According to Boltzmann equation in r2SCAN+rVV10, chalcopyrite ZnSiSb2 has a fractional contribution of intermode tunnelling to κ_ph at room temperature from the phonon Boltzmann equation in r2SCAN of 0.62 %, an anisotropy factor κ_lat(max)/κ_lat(min) at room temperature from the BTE with the r2SCAN meta-GGA of 1.06, a 300 K lattice thermal conductivity (LTC) in the lowest-κ direction from r2SCAN Boltzmann transport calculations of 20.55 W/(m·K), a r2SCAN BTE mode-averaged phonon linewidth normalized by frequency at room temperature of 0.56 % and an average lattice thermal conductivity at room temperature from the Boltzmann transport equation with r2SCAN of 21.33 W/(m·K).

At the r2SCAN level, AlAgMg2Po4 (space group I-42m, #121) shows a calculated VBM–CBM gap of 0.98 eV.

At the r2SCAN level, ZrLi2TeO6 (space group R3, #146) shows an E_f of -2.30 eV/atom.

At the HSE06 level, SnHf3O8 (space group Immm, #71) shows a calculated minimum direct band gap of 4.52 eV and a calculated band gap with SOC of 4.52 eV.

At the r2SCAN with independent particles and r2SCAN's gap, where absorption reaches 1 per μm level, MoV3O6 (space group R3, #146) (gap: own, wavelength: 589, thickness: 50) (remark: by direct transitions alone, 0.22 eV above the indirect gap) shows an absorption onset (α = 1 μm⁻¹) of 0.28 eV.

According to r2SCAN, from the optical spectrum, HfTi2Sn (space group Cmcm) has a Drude plasma frequency of 1.60 eV.

At the r2SCAN+rVV10, for the best-conducting or the mean polarisation level, Sc5SbSe4 (space group R-3m) (remark: above a zero of ε1 at 2.11 eV that is too damped to count) shows an energy ħω_pl of the lowest plasma resonance (highest-conductivity or mean polarisation) of 17.82 eV.

At the Boltzmann equation in r2SCAN level, GdFeO3-type RhBiO3 shows a r2SCAN BTE mode-averaged phonon linewidth normalized by frequency at room temperature of 11.40 %.

According to r2SCAN, InHf2N (space group P6_3/mmc, #194) (remark: without scattering by electrons; metallic, and in good metals electrons carry most of the heat; the lattice part leaves out scattering by electrons, so may be too high) has an electronic thermal conductivity from the Wiedemann–Franz law at room temperature of 31.00 W/(m·K), a lattice contribution to the thermal conductivity along a at room temperature (Boltzmann transport, r2SCAN functional) of 21.76 W/(m·K), a phonon thermal conductivity along b at room temperature from r²SCAN Boltzmann transport calculations of 21.76 W/(m·K), a lattice thermal conductivity along the c axis at room temperature (BTE, r2SCAN) of 11.62 W/(m·K), a directionally averaged lattice thermal conductivity κ_l at room temperature for a monoisotopic composition (Peierls–Boltzmann equation, r2SCAN) of 19.42 W/(m·K) and a lattice contribution to the thermal conductivity at room temperature, maximized over direction (Boltzmann equation, r2SCAN functional) of 21.76 W/(m·K).

According to r2SCAN+rVV10, NOF (space group P2_12_12_1, #19) has a calculated VBM–CBM gap of 3.45 eV.

According to Boltzmann equation in r2SCAN+rVV10, Pt4SeS3 (space group P-4m2, #115) has a fractional contribution of intermode tunnelling to κ_ph at room temperature from the phonon Boltzmann equation in r2SCAN of 0.21 %, an anisotropy factor κ_lat(max)/κ_lat(min) at room temperature from the BTE with the r2SCAN meta-GGA of 1.39, a 300 K lattice thermal conductivity (LTC) in the lowest-κ direction from r2SCAN Boltzmann transport calculations of 35.59 W/(m·K), a r2SCAN BTE mode-averaged phonon linewidth normalized by frequency at room temperature of 0.26 % and an isotropically averaged lattice contribution to the thermal conductivity at room temperature (vdW-corrected r2SCAN) of 44.7 W/(m·K).

At the r2SCAN, from the optical spectrum level, MnCu4Te4 (space group I-42m, #121) shows a Drude plasma frequency of 3.25 eV.

At the r2SCAN level, Nb3Pd (space group Pm-3n) shows a volume per atom of 17.3 A^3/atom.

At the isotropic Eliashberg theory in r2SCAN level, GaNiNb4 (space group P4/mcc, #124) shows a T_c (iso. Eliashberg, r2SCAN, incl. any SOC correction) of 3.9 K.

According to r2SCAN, SnSm4S2 (space group Cmcm, #63) (remark: 4f moments left out; the magnetic order is undecided) has a net magnetization of 0.11 μB per atom.

According to Boltzmann equation in r2SCAN+U, spinel MgRh2O4 (space group Fd-3m) (temperature: 300) has a r2SCAN+U direction-averaged lattice thermal conductivity κ_L at room temperature of 55.97 W/(m·K), a minimum over directions of the lattice thermal conductivity κ_l at room temperature from Boltzmann transport using r2SCAN with a Hubbard U correction of 55.97 W/(m·K), a r2SCAN+U Boltzmann-transport phonon thermal conductivity anisotropy factor (highest/lowest direction) at room temperature of 1.00, an average phonon linewidth-to-frequency ratio at room temperature from the Boltzmann transport equation with r2SCAN+U of 0.46 % and a wave-like tunneling fraction of the lattice thermal conductivity at room temperature from the Boltzmann transport equation with r2SCAN+U of 0.70 %.

At the Boltzmann equation in r2SCAN level, Al2MgGeN4 (space group I-42m, #121) shows a fractional contribution of intermode tunnelling to κ_ph at room temperature from the phonon Boltzmann equation in r2SCAN of 0.18 %, an anisotropy factor κ_lat(max)/κ_lat(min) at room temperature from the BTE with the r2SCAN meta-GGA of 1.04, a 300 K lattice thermal conductivity (LTC) in the lowest-κ direction from r2SCAN Boltzmann transport calculations of 89.98 W/(m·K), a r2SCAN average phonon linewidth-to-frequency ratio at room temperature of 0.3 % and an average lattice thermal conductivity at room temperature from the Boltzmann transport equation with r2SCAN of 92.38 W/(m·K).

According to r2SCAN+U, SnVO5P (space group P-1, #2) (remark: without scattering by spins) has a lattice thermal conductivity along the a axis at room temperature from the Boltzmann transport equation with r2SCAN+U of 2.57 W/(m·K), a b-axis lattice thermal conductivity κ_l at room temperature from Boltzmann transport theory at the r²SCAN+U level of 2.73 W/(m·K), a phonon thermal conductivity in the c direction at room temperature from the BTE with r2SCAN+U force constants of 2.35 W/(m·K), a maximum directional κ_L at room temperature from the r2SCAN+U phonon Boltzmann transport equation of 2.77 W/(m·K) and an average lattice thermal conductivity of the isotopically pure crystal at room temperature (BTE, r2SCAN+U) of 2.52 W/(m·K).

At the r2SCAN+rVV10 level, MnCd3Te4 (space group Pmm2, #25) (remark: without LO-TO splitting) shows a highest optical phonon frequency at Γ of 192 cm^-1.

According to r2SCAN+U, Ni2SiO4 (space group Fd-3m) has a volume per atom of 9.3 A^3/atom. Experimentally, it has a volume of 9.30 Å³/atom (296 K, diffraction).

According to AMSET without the carriers' screening of phonons (r2SCAN's bands fitted to HSE06's, with spin-orbit coupling), SnRb2P2 (space group Ibam, #72) has a ratio of POP to total scattering rate for holes in the pristine crystal at room temperature of 98 %, a ratio of the maximum p-type power factor along the best axis to the worst-axis power factor at the same carrier concentration (AMSET, 300 K) of 13.3, an AMSET best-axis power factor S²σ at optimal hole doping at room temperature of 2.7 μW/(cm K²), an AMSET electrical conductivity at room temperature for a hole concentration of 10¹⁹ cm⁻³ of 6 S/cm and a hole mobility at p = 10¹⁹ cm⁻³ and 300 K (AMSET) of 4 cm²/Vs.

According to phonons alone in r2SCAN, at 300 K, B2 ScAl (space group Pm-3m) has an electron mean free path λ at room temperature (r2SCAN, with any SOC correction) of 13.7 nm and a phonon contribution to the electrical resistivity at room temperature at the r2SCAN level, with any spin-orbit coupling (SOC) correction included of 14.64 micro-ohm cm.

At the phonons alone in r2SCAN, at 300 K level, Nb2BN (space group Cmcm, #63) shows a mean free path of conduction electrons at room temperature with the r2SCAN meta-GGA of 8.0 nm.

At the an optimally tuned hybrid with spin-orbit coupling level, ScInS3 (space group I41/amd) shows a calculated VBM–CBM gap of 2.86 eV.

According to r2SCAN, PtZr (space group Cmcm, #63) has a volume per atom of 19.1 A^3/atom. Experiment gives PtZr (Pm-3m) a volume of 18.13 Å³/atom (diffraction).

At the PBEsol level, Co4Ca2Ge3P (space group P4mm, #99) shows a bulk modulus K of 106 GPa.

According to HSE06, Nb2Ba4O9 (space group P-3c1, #165) has a calculated minimum direct band gap of 4.98 eV.

According to an optimally tuned hybrid (PBE-based, with a spin-orbit correction), BeAg2SiTe4 (space group I-4, #82) has a calculated difference between the minimum direct gap and the fundamental gap with the optimally tuned hybrid functional of 0.23 eV.

At the linear response in r2SCAN level, RhCaGe (space group P4/nmm, #129) (spin-orbit: if heavy) shows a total EPC strength of 0.29.

At the HSE06 level, NiMg3O4 (space group Pm-3m, #221) (temperature: 600) shows a four-phonon scattering fraction for heat-carrying phonons at 600 K (BTE, HSE06) of 12.5 % and a cutoff MFP giving half of the total lattice thermal conductivity at 600 K by the BTE with the HSE06 hybrid functional of 78.3 nm.

According to Boltzmann equation in r2SCAN+rVV10, CuAgSe2 (space group C2/m, #12) (remark: without scattering by electrons; metallic, and in good metals electrons carry most of the heat; the lattice part leaves out scattering by electrons, so may be too high) has an anisotropy factor κ_lat(max)/κ_lat(min) at room temperature from the BTE with the r2SCAN meta-GGA of 2.79, a 300 K lattice thermal conductivity (LTC) in the lowest-κ direction from r2SCAN Boltzmann transport calculations of 0.86 W/(m·K) and an isotropically averaged lattice contribution to the thermal conductivity at room temperature (vdW-corrected r2SCAN) of 1.59 W/(m·K).

At the r2SCAN level, In3Fe3Mn2 (1 1 4) (space group Immm, #71) shows an E_vac − E_F of 4.39 eV.